Calculated properties

## ordered GeSe0.5Te0.5 (space group R3m, no. 160)
rev-vdW-DF2 results
remark: without LO-TO splitting
ω_max(Γ): 208 cm^-1

## RbBaSrO6Br (space group R3m, no. 160), using the RbBaSrO6I cell parameters
DD-r²SCANH results
computed lowest direct bandgap: 4.303 eV

## FeRu2Al (space group R-3m, no. 166)
DFT-PBEsol results
bulk elastic modulus: 240 GPa

## NaNCO (space group R-3, no. 148), P = 4 GPa
DFT (r2SCAN) results
static k value: 3.7

## NiCrF6 (space group R-3, no. 148), using the NiMoF6 cell parameters
r²SCAN+SOC results
largest atomic spin magnetic moment: 1.909 Bohr magnetons
maximum absolute m_orb over all atomic sites: 0.091 Bohr magnetons

## Ga2O3 (space group R-3), at 6 GPa
DFT (r2SCAN) results
computed lowest direct bandgap: 4.026 eV
experimental value: Ga2O3 (β, C2/m) at ambient pressure: smallest direct gap = 4.9 eV (ARPES)

## Au3VTe4 (space group P-43m, no. 215), using the Ag3VTe4 cell parameters
DFT-PBEsol results
wavenumber of the lowest-lying optical phonon at the Brillouin zone centre (negative if imaginary): 35.88 cm^-1

## Cu3Sn (space group P63/mmc, no. 194), -1.5% equibiaxial strain in (11-20)
r²SCAN+rVV10 results
volume: 13.7 Å^3/atom
experimental value: unstrained Cu3Sn (Cmcm): volume = 14.29 Å³/atom (293 K, diffraction)

## K2Na2ThS4 (space group C2/m, no. 12)
DFT (r2SCAN) results
calculated density: 2.971 g/cm3
mean NN distance: 2.830 Å
a: 14.86 Å
cell parameter along the b axis: 4.315 Å
lattice parameter c: 10.57 Å
lattice parameter β (conventional cell): 127.0 °

## NaRhF6 (space group R-3, no. 148), -2.4% equibiaxial strain in (0001)
AM05 results
computed electronic band gap: 0.00 eV

## Hf2ZrTi3N6 (space group C2/m), at 3 GPa
DFT (r2SCAN) results
mean density of states in a window of roughly ±0.4 eV centred on EF: 0.380 states/eV per atom

## ordered Sn0.5Ge0.5Se0.5Te0.5 (space group P21/m, no. 11), +1% axial strain in the [010] direction
rVV10 results
volume: 29.9 Å^3/atom